DFT results

compound & space group & case & theory & cell volume per atom [Å^3/atom] & experiment \\
\hline
trigonal BaNaAlF$_{6}$ & P312 & P = 1.5 GPa & r2SCAN meta-GGA & 14.9 & BaNaAlF6 (Pna21) at ambient pressure: volume = 13.93 Å³/atom (diffraction) \\
tetragonal ZrSeS & P-4m2 & - & r2SCAN meta-GGA & 25.2 & - \\
tetragonal HfMn$_{2}$Ni$_{9}$ & P4/mmm & ε_[100] = -1.5%, uniaxial & PET-OMat-S (machine-learned potential) & 11.8 & - \\
tetragonal Ni$_{4}$Ag & I4/m & - & EAM (force field) & 12.4 & - \\
Si7Ge2Sn5 & R3m & at 4 GPa & MACE-MPA-0 (machine-learned potential) & 24.5 & - \\
cubic Sc$_{2}$RuPt & Fm-3m & - & PET-OMat-S (machine-learned potential) & 17.1 & - \\
triclinic C$_{22}$H$_{10}$Cl$_{4}$N$_{2}$ & P-1 & - & HSE06+D3(BJ) & 12.3 & volume = 12.57 Å³/atom (174 K, diffraction) \\
rhombohedral Ge$_{3}$ZnS$_{4}$ & R-3m & - & HSE06 hybrid DFT & 18.9 & - \\
triclinic C$_{4}$H$_{5}$N$_{3}$S & P-1 & - & HSE06+D3(BJ) & 10.7 & volume = 10.78 Å³/atom (113 K, diffraction) \\
stannite Cu$_{2}$ZnGeSe$_{4}$ & - & (100)-plane biaxial strain: +1% & DFT (PBEsol) & 21.6 & unstrained Cu2ZnGeSe4 (I-42m): volume = 21.73 Å³/atom (diffraction) \\
tetragonal Ti$_{4}$VIn$_{3}$ & I4/mmm & ε_[100] = +3%, uniaxial & r2SCAN meta-GGA & 18.0 & - \\
L12 NbRu$_{3}$ & - & ε_[110] = +1.2%, uniaxial & r2SCAN meta-GGA & 14.6 & - \\
tetragonal RbLiZnS$_{2}$ & I-4m2 & - & DFT (PBEsol) & 20.9 & - \\
tetragonal In$_{2}$Au$_{2}$Sn$_{3}$ & I4/mmm & - & PET-OMat-S (machine-learned potential) & 24.7 & - \\
monoclinic Ta$_{2}$CoNiSi$_{4}$ & Pm & - & DFT (PBEsol) & 12.9 & - \\
monoclinic Zr$_{3}$In$_{2}$S$_{6}$ & C2/m & (010)-plane biaxial strain: -1.5% & r2SCAN meta-GGA & 23.3 & - \\
cubic KTaO$_{3}$ & Pm-3m & - & HSE06 hybrid DFT & 12.7 & volume = 12.69 Å³/atom (298 K, diffraction) \\
CaLaY2Te4 & P2/m & +1.6% uniaxial strain along [001] & DFT (PBEsol) & 29.9 & - \\
CaIn2As & P4/mmm & - & LAK & 26.3 & - \\
chalcopyrite CdSiAs$_{2}$ & - & P = 4 GPa & r2SCAN meta-GGA & 22.8 & - \\
trigonal CsK$_{5}$P$_{2}$ & P3m1 & - & PET-OMat-S (machine-learned potential) & 38.2 & - \\
orthorhombic TaV$_{2}$Si$_{6}$ & C222 & - & vdW-DF3-opt2 & 13.4 & - \\
V4Mo3Ir & P4/mmm & - & DFT (PBEsol) & 13.9 & - \\
wurtzite CdS & P6$_{3}$mc & - & HSE06 hybrid DFT & 25.6 & volume = 25.12 Å³/atom (diffraction) \\
1T-PdTe$_{2}$ & - & - & DFT (PBEsol) & 23.7 & volume = 23.90 Å³/atom (113 K, diffraction) \\
tetragonal BiOI & - & - & MACE-MPA-0+D3(BJ) (machine-learned potential) & 24.0 & volume = 24.16 Å³/atom (diffraction) \\
V3Mo3RhGa & R3 & - & r2SCAN meta-GGA & 14.3 & - \\
orthorhombic CsRb$_{3}$P$_{2}$Br$_{10}$ & Pmm2 & P = 1.5 GPa & r2SCAN meta-GGA & 33.3 & - \\
delta-MoN & P6$_{3}$mc & P = 10 GPa & PET-MAD-S 1.6 (machine-learned potential) & 9.7 & MoN (P63mc) at ambient pressure: volume = 10.01 Å³/atom (diffraction) \\
Co4N & Pm-3m & at 16 GPa & PET-OMat-S (machine-learned potential) & 9.6 & - \\
MnNi5 & Cmmm & - & DFT (PBEsol) & 10.7 & - \\
triclinic Ti$_{8}$FeCo$_{3}$In$_{4}$ & P1 & P = 4 GPa & r2SCAN+rVV10 & 16.0 & - \\